First-principles data

ZnNi2Se4 (space group I41/amd) | r2SCAN meta-GGA | lattice parameter along the a axis: 7.224 angstrom | c: 10.20 angstrom
Pt3SeTe5 (space group P31m) | r2SCAN meta-GGA | lattice parameter along the a axis: 6.926 angstrom | c: 5.480 angstrom
Sr2Mg2SiGe (space group P4mm), substitutional Zn on the Mg site (Zn(Mg)), 1 out of 8 | r2SCAN meta-GGA | lattice parameter along the a axis: 4.521 angstrom | c: 7.523 angstrom | avg. dopant–NN distance (4 neighbors): 2.756 angstrom | atomic volume change ΔΩ/Ω0: -1.408 %
orthorhombic InS | DFT (PBEsol) | lattice parameter along the a axis: 4.367 angstrom | b-axis length: 10.70 angstrom | c: 3.949 angstrom [experiment: a = 4.451, b = 10.65, c = 3.946 Å (orthorhombic, single crystal, 275 K, single-crystal X-ray diffraction, on the paper's own axes)]
Zr2Sn2S7Se (space group Pm) | r²SCAN+D3(BJ) | lattice parameter along the a axis: 5.955 angstrom | b-axis length: 7.341 angstrom | c: 6.465 angstrom
GeSnSeTe (space group Cm) | DFT (PBEsol) | lattice parameter along the a axis: 7.247 angstrom | b-axis length: 4.181 angstrom | c: 14.12 angstrom | density ρ: 6.270 g cm⁻³ | avg. NN distance rNN: 2.854 angstrom | mean separation ⟨d⟩ between selenium and its 6 closest neighbors: 2.952 angstrom
Mg-Cu-Bi compound Mg14CuBi (space group P-6m2), substitutional Mn on the Mg site (Mn(Mg)) (next to 12 Mg), 1 out of 28 | r2SCAN meta-GGA | lattice parameter along the a axis: 6.281 angstrom | c: 10.14 angstrom | avg. dopant–NN distance (12 neighbors): 3.083 angstrom | atomic volume change ΔΩ/Ω0: -1.346 %
Y-Ni-In-Al compound YNi4InAl2 (space group C2/m) | DFT (PBEsol) (remark: doubtful: the k-mesh, or the interpolation on it, may be too coarse) | lattice parameter along the a axis: 7.064 angstrom | b-axis length: 4.065 angstrom
IrBi3O7 (space group Cmcm), S substituting for O (site 2 of 4), 1 in 28 | r2SCAN meta-GGA | lattice parameter along the a axis: 7.649 angstrom | b-axis length: 10.80 angstrom | c: 7.642 angstrom | avg. dopant–NN distance (2 neighbors): 2.162 angstrom | atomic volume change ΔΩ/Ω0: 2.592 %
MgPb5S2Se4 (space group P-1), substitutional Sn on the Pb site (Sn(Pb)) (next to 6 Se), 1 out of 20 | DFT (PBEsol) | lattice parameter along the a axis: 4.195 angstrom | b-axis length: 8.419 angstrom | c: 9.445 angstrom | avg. dopant–NN distance (6 neighbors): 3.018 angstrom | atomic volume change ΔΩ/Ω0: -0.200 %
Fe4Co3Ni3 (space group Pm) | r2SCAN meta-GGA | lattice parameter along the a axis: 2.464 angstrom | b-axis length: 4.138 angstrom | c: 11.03 angstrom
La2AsBi (space group R-3m), substitutional Sn on the Bi site (Sn(Bi)), 1 out of 7 | r2SCAN meta-GGA | lattice parameter along the a axis: 4.514 angstrom | c: 22.50 angstrom | avg. dopant–NN distance (6 neighbors): 3.285 angstrom | atomic volume change ΔΩ/Ω0: -0.289 %
Ru-Pt-Ga compound Ru2PtGa3 (space group P4/mmm) | r2SCAN meta-GGA | lattice parameter along the a axis: 3.046 angstrom | c: 8.953 angstrom
Sr-Mg-La compound SrMg6La5, (001)-cut slab, approximately 8 Å thick, {110} in cubic notation | DFT (PBEsol) | lattice parameter along the a axis: 5.565 angstrom | b-axis length: 7.892 angstrom | avg. NN distance rNN: 3.356 angstrom | thickness t measured between outermost atomic centres: 5.554 angstrom
silver radium rhenium oxide (AgRa2ReO6) (space group Fm-3m) | r2SCAN meta-GGA | lattice parameter along the a axis: 8.554 angstrom | density ρ: 8.937 g cm⁻³ | avg. NN distance rNN: 2.169 angstrom | average nearest-neighbor distance for oxygen atoms: 1.890 angstrom
fluorite-type AuGa2 | r2SCAN meta-GGA | lattice parameter along the a axis: 6.102 angstrom | density ρ: 9.835 g cm⁻³ | avg. NN distance rNN: 2.642 angstrom | shortest interatomic distance: 2.642 angstrom [experiment: a = 6.075 Å (fluorite type)]
scandium telluride (ScTe2) (space group C2/m) | r2SCAN meta-GGA | lattice parameter along the a axis: 7.171 angstrom | b-axis length: 13.84 angstrom | c: 4.004 angstrom
RbGaP (space group C2/m) | r2SCAN meta-GGA | lattice parameter along the a axis: 10.65 angstrom | b-axis length: 3.983 angstrom | c: 8.359 angstrom
yttrium cobalt germanide (YCo2Ge2) (space group I4/mmm) | r2SCAN meta-GGA | lattice parameter along the a axis: 3.924 angstrom | c: 10.08 angstrom | density ρ: 7.533 g cm⁻³ | avg. NN distance rNN: 2.463 angstrom | shortest interatomic distance: 2.313 angstrom [experiment: a = 3.97, c = 10.06 Å (ThCr2Si2-type tetragonal, 300 K, powder x-ray diffraction)]
Sc4Ge3 (space group I-43d), Sn substituting for Ge, 16.7% Sn | r2SCAN meta-GGA | lattice parameter along the a axis: 8.342 angstrom | avg. dopant–NN distance (8 neighbors): 2.960 angstrom | atomic volume change ΔΩ/Ω0: 3.161 %
manganese germanide (Mn3Ge) (space group P63/mmc), substitutional Ag on the Ge site (Ag(Ge)), 16.7% Ag doping | DFT (PBEsol) | lattice parameter along the a axis: 5.092 angstrom | c: 4.100 angstrom | avg. dopant–NN distance (12 neighbors): 2.577 angstrom | atomic volume change ΔΩ/Ω0: 0.166 %
Sc-Pt-Ni-Sn compound ScPtNiSn (space group F-43m), substitutional Mn on the Sc site (Mn(Sc)), 1 out of 8 | DFT (PBEsol) | lattice parameter along the a axis: 6.359 angstrom | avg. dopant–NN distance (8 neighbors): 2.558 angstrom | atomic volume change ΔΩ/Ω0: -0.651 %
TaI3Br (space group C2/m) | HSE06+D3 | lattice parameter along the a axis: 13.48 angstrom | b-axis length: 7.502 angstrom | c: 9.458 angstrom | density ρ: 5.873 g cm⁻³ | avg. NN distance rNN: 2.676 angstrom | interaxial angle β in the conventional cell: 130.7 deg
Ti-Ni-Cu-Al compound TiNiCu4Al2 (space group Pmmm), substitutional Ge on the Al site (Ge(Al)) (next to 2 Al, 8 Cu and 2 Ti), doped with 12.5% germanium and biaxially strained by +1% in the (010) plane (tetragonal {100}) | DFT (PBEsol) | lattice parameter along the a axis: 3.491 angstrom | b-axis length: 5.277 angstrom | c: 5.533 angstrom | avg. dopant–NN distance (12 neighbors): 2.656 angstrom | atomic volume change ΔΩ/Ω0: 0.316 %